Computed values

Cu3AsO2Se2 (C2) was studied in r2SCAN (remark: without LO-TO splitting), where its top zone-centre optical mode equals 711 cm^-1.
Within MACE-MPA-0 (machine-learned potential), AgPbBr3 (Pm) (remark: without LO-TO splitting) is found to have a top zone-centre optical mode of 145 cm^-1.
Ca4SSe3 (Cmmm) was studied in r2SCAN (remark: without LO-TO splitting), where its top zone-centre optical mode equals 268 cm^-1.
Within HISS, ZrTa2C (Cmmm) (+2% biaxial strain in the (001) plane, other dimensions held) (remark: without LO-TO splitting) is found to have a top zone-centre optical mode of 758 cm^-1.
PtPd2MnO6 (Cmmm) ((001) plane strained biaxially by +0.75%) was studied in MACE-MPA-0 (machine-learned potential) (remark: without LO-TO splitting), where its top zone-centre optical mode equals 609 cm^-1.
HfO2 (C2/m) was studied in AM05 (remark: without LO-TO splitting), where its top zone-centre optical mode equals 790 cm^-1. In the lab, HfO2 (monoclinic, P21/c) shows a highest zone-centre phonon of 774 cm⁻¹ (highest Raman-active mode, Raman spectroscopy).
Lu2MgGeO6 (R3) was studied in SevenNet-0+D3(BJ) (machine-learned potential) (remark: without LO-TO splitting), where its top zone-centre optical mode equals 657 cm^-1.
Sn3AsO4F3 (R3) was studied in PBEsol (remark: without LO-TO splitting), where its top zone-centre optical mode equals 809 cm^-1.
alpha-KHF2 was studied in PBEsol (remark: without LO-TO splitting), where its top zone-centre optical mode equals 1575 cm^-1. Measurements on it find a highest zone-centre phonon of 1450 cm⁻¹ (infrared absorption between 90 and 293 K).
HfZr3Br8 (R3m) was studied in r2SCAN+D3(BJ) (remark: without LO-TO splitting), where its top zone-centre optical mode equals 267 cm^-1.
AgAuCa (Imm2) was studied in LDA (remark: without LO-TO splitting), where its top zone-centre optical mode equals 218 cm^-1.
Within HSE06, Al3Ti (Pm-3m) (at a pressure of 12 GPa) (remark: without LO-TO splitting) is found to have a top zone-centre optical mode of 410 cm^-1.
NiIrMnV (Pmmm) (under uniaxial strain of +1% in the [100] direction) was studied in PBEsol (remark: doubtful; without LO-TO splitting), where its top zone-centre optical mode equals 265 cm^-1.
Within GAM, SnHgAgCuS4 (I-4) (remark: without LO-TO splitting) is found to have a top zone-centre optical mode of 306 cm^-1.
K2NiF4-type Ca2SiO4 (I4/mmm) ((100) plane strained biaxially by -1%) was studied in PBEsol (remark: without LO-TO splitting), where its top zone-centre optical mode equals 777 cm^-1.
Within PET-OMAD-S (machine-learned potential), SnGeC4 (P3m1) (remark: without LO-TO splitting) is found to have a top zone-centre optical mode of 1215 cm^-1.
Within r2SCAN, Pt2Pd3Mg (P-3m1) (remark: without LO-TO splitting) is found to have a top zone-centre optical mode of 261 cm^-1.
Within MACE-MPA-0 (machine-learned potential), HgZnSe2 (Cm) (+2% strain along the [001] axis, no transverse cell relaxation) (remark: without LO-TO splitting) is found to have a top zone-centre optical mode of 183 cm^-1.
Sr3BaH4P4 (Imm2) was studied in r2SCAN (remark: without LO-TO splitting), where its top zone-centre optical mode equals 2478 cm^-1.
Within SevenNet-0+D3(BJ) (machine-learned potential), Nb2SrPb3O9 (P-3m1) (keeping the Ba3SrNb2O9 lattice) (remark: without LO-TO splitting) is found to have a top zone-centre optical mode of 819 cm^-1.
In2RuMg6 (P-62m) was studied in PBEsol (remark: without LO-TO splitting), where its top zone-centre optical mode equals 267 cm^-1.
Within PBEsol, Al4Pd2SrBa (Amm2) (remark: without LO-TO splitting) is found to have a top zone-centre optical mode of 314 cm^-1.
Within r2SCAN, KLaPbSeTe2 (Cmcm) (keeping the PbLaAgSeTe2 lattice) (remark: without LO-TO splitting) is found to have a top zone-centre optical mode of 225 cm^-1.
Within r2SCAN, RhSrKF6 (P312) ((11-20) plane strained biaxially by +1.5%) (remark: without LO-TO splitting) is found to have a top zone-centre optical mode of 524 cm^-1.
Ga4BAs5 (I-4m2) (under uniaxial strain of -2% in the [100] direction) was studied in GFN1-xTB (tight binding) (remark: without LO-TO splitting), where its top zone-centre optical mode equals 516 cm^-1.
thortveitite-type Sc2Ge2O7 was studied in r2SCAN (remark: without LO-TO splitting), where its top zone-centre optical mode equals 1032 cm^-1.
Within HSE06, TiTaGaC (P-3m1) (+3% biaxial strain in the (0001) plane, other dimensions held) (remark: without LO-TO splitting) is found to have a top zone-centre optical mode of 662 cm^-1.
LuSi2TaO8 (I-4m2) was studied in PET-OMAD-S (machine-learned potential) (remark: without LO-TO splitting), where its top zone-centre optical mode equals 1025 cm^-1.
Hg4S2SeTe (I-42m) (on the lattice of Cd4S2SeTe) was studied in r2SCAN (remark: without LO-TO splitting), where its top zone-centre optical mode equals 256 cm^-1.
Sn3Si2 (Imm2) was studied in PET-OMAD-S (machine-learned potential) (remark: without LO-TO splitting), where its top zone-centre optical mode equals 392 cm^-1.
Within r2SCAN, Mg5SSe4 (Immm) (remark: without LO-TO splitting) is found to have a top zone-centre optical mode of 320 cm^-1.
Al2In2PSb3 (R3m) was studied in HSE06 (remark: without LO-TO splitting), where its top zone-centre optical mode equals 418 cm^-1.